{"formula": "YScInN3", "sg": "P3m1", "xc": "GW (G₀W₀@PBE)", "calculated energy gap [eV]": 1.96}
{"formula": "tiemannite (HgSe)", "case": "under an applied pressure of 4 GPa", "xc": "GGA-PBEsol", "remark": "without LO-TO splitting", "ω_max(Γ) [1/cm]": 146, "experimental value": "HgSe (F-43m) at ambient pressure: highest zone-centre phonon = 133 cm⁻¹ (90 K, Raman scattering)"}
{"formula": "HfIr₃", "sg": "Pm3̄m, #221", "xc": "GGA-PBEsol", "remark": "without LO-TO splitting", "ω_max(Γ) [1/cm]": 179}
{"formula": "CaO", "xc": "PET-OMAD-S (machine-learned potential)", "cell volume per atom [Å³/atom]": 13.5, "experimental value": "volume = 13.94 Å³/atom (298 K, diffraction)"}